{"formula": "orthorhombic Cs₂S₅", "sg": "P2₁2₁2₁", "xc": "r2SCAN+rVV10", "total magnetic moment per atom [μB/atom]": 0.00}
{"formula": "CsGeB3O7", "sg": "Pna21", "experiment": "volume = 13.69 Å³/atom (293 K, diffraction)", "xc": "r²SCAN", "atomic volume [Å3/atom]": 13.8}
{"formula": "tetragonal CaO₂", "sg": "I4/mmm", "experiment": "density = 3.23 g/cm³", "xc": "r²SCAN", "crystallographic density D_x [g/cm³]": 3.32, "decomposition energy (negative if stable) [meV per atom]": 81, "crystal binding energy relative to isolated atoms [eV atom⁻¹]": 4.65}
{"formula": "hexagonal Ga₂Sr", "sg": "P6/mmm", "xc": "r2SCAN, harmonic", "lowest Γ-point optical phonon frequency (r2SCAN, negative if imaginary) [cm-1]": 86, "highest q = 0 phonon frequency from the analytic part of the r2SCAN dynamical matrix [cm-1]": 218, "lowest r2SCAN vibrational frequency among modes that double the unit cell (negative for an imaginary mode) [cm-1]": 64, "largest-magnitude imaginary frequency in the r2SCAN phonon spectrum (shown as negative, 0 if none) [cm-1]": 0, "maximum phonon energy ħω_max (r²SCAN) [cm-1]": 227, "average phonon frequency (r2SCAN) [cm-1]": 125}
{"formula": "monoclinic PbNa₂O₃", "sg": "C2/c", "experiment": "PbNa2O3 (phase not stated): formation enthalpy = -205 kcal/mol, or -1.48 eV/atom (298 K)", "xc": "HSE", "formation energy from the elements [eV atom⁻¹]": -1.25}
{"formula": "orthorhombic Y₂SrS₄", "sg": "Pnma", "experiment": "band gap = 3.1 eV (orthorhombic)", "xc": "HSE", "calculated energy band gap [eV]": 2.71}
{"formula": "Hf6C", "sg": "P-3m1", "xc": "r²SCAN", "total magnetic moment per atom [μB/atom]": 0.00}
{"formula": "P2-type CoNaO₂", "xc": "the Bethe-Salpeter equation (on r2SCAN's bands)", "lowest singlet exciton binding energy from the Bethe–Salpeter equation [eV]": 1.352, "E(S_1) − E(T_1) [meV]": 664.9, "oscillator strength of the first bright exciton along its strongest polarization direction [per nm³]": 0.4, "total oscillator strength per unit volume of the lowest-energy bright exciton [per nm³]": 0.15, "splitting between the lowest singlet and the first non-dark singlet [meV]": 809, "splitting between the lowest singlet and the lowest bright exciton [meV]": 809}
{"formula": "rhombohedral ZrB", "sg": "R-3m", "xc": "r²SCAN", "electron–phonon coupling constant times mean square phonon energy (r2SCAN, including any spin–orbit correction) [meV²]": 242, "logarithmically averaged phonon energy ħω_log [meV]": 24.0}
{"formula": "Sr4SnN4", "sg": "P21/c", "case": "(001) surface", "xc": "r²SCAN", "surface formation energy [J/m²]": 0.79}
{"formula": "rhombohedral Ti₃AgSe₆", "sg": "R-3", "xc": "r²SCAN", "total magnetic moment per atom [μB/atom]": 0.00}
{"formula": "monoclinic NiTeO₄(11-1)", "sg": "P2/c", "xc": "r²SCAN", "surface formation energy [J/m²]": 0.98}
{"formula": "monoclinic WZnO₄", "experiment": "formation enthalpy = -1273.8 kJ/mol (monoclinic, 298 K)", "xc": "HSE", "formation energy from the elements [eV atom⁻¹]": -1.96}
{"formula": "tetragonal Zn₃Co₄V", "sg": "P4/mmm", "xc": "r²SCAN", "B_0 [GPa]": 155}
{"formula": "tetragonal Zr₄ScN₄", "sg": "I4/m", "xc": "anisotropic Eliashberg theory in r2SCAN", "Tc within anisotropic Migdal-Eliashberg theory at the r2SCAN level [K]": 13.1}
{"formula": "monoclinic Mg₂GeSiN₄", "sg": "Pc", "case": "temperature: 600, bands: hse06, carriers: electrons, doping: 19", "xc": "strained cells' stresses (r2SCAN)", "longitudinal modulus M passed to AMSET [GPa]": 314}